Computed values

In₂AlAsSb₂ in No. 156, +2% biaxial strain in the (0001) plane; HSE (remark: doubtful: the gap is so narrow that the bands may be crossed or inverted); computed lowest direct band-gap energy E_dir: 0.137 eV
B4 MgS; GGA-PBEsol; volume: 22.5 Å3/atom [experiment: MgS (Fm-3m): volume = 17.61 Å³/atom (diffraction)]